Calculated properties

crystal	symmetry	case	experiment	functional	remark	result
TiNbN2	Imma, no. 74	-	-	MACE-MPA-0 (machine-learned potential)	-	transverse sound velocity vt of the polycrystalline aggregate 4.193 km s⁻¹; Debye temperature from elastic constants 643.5 K
BaSrRu2O6	Imm2, no. 44	-	-	DFT (LDA)	doubtful	magnetization M 0.23 μB/atom
SiC	Cm, no. 8	-	-	DFT-PBEsol	-	shortest Si nearest-neighbour distance 1.833 angstrom; maximum distance from Si to its first-shell neighbors 1.947 angstrom
ZrPtAs2Cl2	P2/m, no. 10	-	-	PBE+D3(BJ)	-	enthalpy of formation -0.47 eV per atom
KLiMoCl6	F-43m, no. 216	-	-	DFT-PBEsol	-	mean atomic volume 24.4 Å^3/atom
GaAl2N2Sb	P3m1, no. 156	-	-	DFT (LDA)	-	enthalpy of formation -0.64 eV per atom
MgSn2CdS4	Cmmm, no. 65	-	-	PBE+D3(BJ)	-	density of states N(E) averaged over approximately EF ± 0.2 eV 0.144 states/eV per atom
Pb2TiSnO6	I4mm, no. 107	+1.6% biaxial strain parallel to (001), zero out-of-plane strain	-	DFT-PBEsol	-	conduction-band effective mass 0.33 m_0
TiNiAl2	I4/mmm	-	-	SevenNet-0 (machine-learned potential)	-	enthalpy of formation -0.35 eV per atom
CuAu-ordered In0.5Ga0.5Sb	P-4m2, no. 115	-	-	MACE-MPA-0 (machine-learned potential)	-	mean atomic volume 32.9 Å^3/atom
ordered KCl0.5Br0.5	R-3m, no. 166	ε_biax = -1% in the (0001) plane	-	DFT-PBEsol	-	lattice parameter along the a axis 4.458 angstrom; c-axis lattice parameter 22.36 angstrom; theoretical density 2.505 g/cm³; avg. NN distance rNN 3.152 angstrom; shortest K nearest-neighbour distance 3.126 angstrom; maximum distance from K to its first-shell neighbors 3.231 angstrom
rock-salt SnP	Fm-3m	-	-	DFT (r2SCAN)	-	density of states N(E) averaged over approximately EF ± 0.2 eV 0.310 states/eV per atom
ScAlN2	P-4m2	-	-	hybrid DFT (HSE06)	-	calculated Eg 3.32 eV
TaNbAsP	Imm2, no. 44	ε_biax = +1% in the (001) plane	-	DFT-PBE	-	maximum distance from As to its first-shell neighbors 2.629 angstrom; strain component in the direction normal to (001) -0.921 %
HfZrSn2S8	C2/m, no. 12	+0.5% [010] uniaxial strain	-	DFT (r2SCAN)	-	maximum distance from Zr to its first-shell neighbors 2.618 angstrom; avg. transverse strain εT -0.117 %
Nb2Mo2CAs3	P3m1, no. 156	-	-	vdW-DF	-	density of states N(E) averaged over approximately EF ± 0.2 eV 0.484 states/eV per atom
InGaAlP3	P3m1	P3m1 order with 0% unlike pairs	-	GFN1-xTB (tight binding)	-	E_rel (reference: P3m1 ordering, 33% unlike pairs) 22.58 meV per atom
MoAsBr	R3m	at 0.5 GPa	-	PBE+D3(BJ)	-	minimum optical phonon frequency ω_min at the Γ point (imaginary modes negative) 145.4 1/cm
InVO3	Pnma, no. 62	at the lattice parameters of InCrO3	-	DFT-PBE	-	magnetization M 0.40 μB/atom
CrFePtPd	Pmm2, no. 25	+3.38% shear, axes [001] and [010]	-	DFT (r2SCAN)	-	density of states N(E) averaged over approximately EF ± 0.4 eV 0.728 states/eV per atom; highest spin moment of any atom 3.211 μ_B
Mg2SnSiN4	I-4	+1.5% uniaxial strain along [100]	-	DFT (LDA)	-	mean atomic volume 12.0 Å^3/atom
ZrTi2N3	Immm, no. 71	ε_biax = -0.5% in the (010) plane	-	AM05	-	density of states N(E) averaged over approximately EF ± 0.2 eV 0.413 states/eV per atom
Fe2CoPdNi4	C2/m	-	-	EAM (force field)	-	incompressibility 150 GPa
ordered MgS0.5Se0.5	P-4m2, no. 115	+3.6% biaxial strain parallel to (001), zero out-of-plane strain	-	HSE06@PBE	-	calculated Eg 3.41 eV
Pb2HfTaO6	P4/mmm, no. 123	-	-	WC	doubtful: it includes the strain energy of another functional's geometry	enthalpy of formation -2.32 eV per atom
Cs6ZnSnSe6	Cm	on the lattice of Cs6ZnSnS6	-	DFT-PBEsol	doubtful	directionally averaged hole effective mass (harmonic mean) 1.991 m_0
nickeline (NiAs)	P63/mmc	-	-	DFT (LDA)	doubtful	average Fermi velocity 5.272 10⁵ m/s
Rh	-	-	C44 = 184.1 GPa (single crystal, 300 K)	DFT-PBE	-	elastic constant C44 181.8 GPa
Ca3BN3	P4/mmm, no. 123	+2.25% [100] uniaxial strain	unstrained Ca3BN3 (P4/mmm): a = 3.549, c = 8.214 Å (diffraction)	DFT-PBEsol	-	c-axis lattice parameter 8.022 angstrom; theoretical density 2.828 g/cm³; avg. NN distance rNN 1.895 angstrom; shortest N nearest-neighbour distance 1.354 angstrom; maximum distance from N to its first-shell neighbors 2.517 angstrom; avg. transverse strain εT -0.469 %
MgO	P4/mmm, no. 123	-	MgO (Fm-3m): volume = 9.35 Å³/atom (300 K, diffraction)	rev-vdW-DF2	-	mean atomic volume 16.1 Å^3/atom
TaVSe5	I4mm	-	-	DFT-PBEsol	-	theoretical density 4.107 g/cm³; avg. NN distance rNN 2.333 angstrom; lattice parameter along the a axis 6.576 angstrom; c-axis lattice parameter 11.72 angstrom; mean distance between the selenium site and the 2 closest atoms 2.387 angstrom
WCrCN	I-4m2, no. 119	-	-	DFT (LDA)	-	calculated Eg 0.00 eV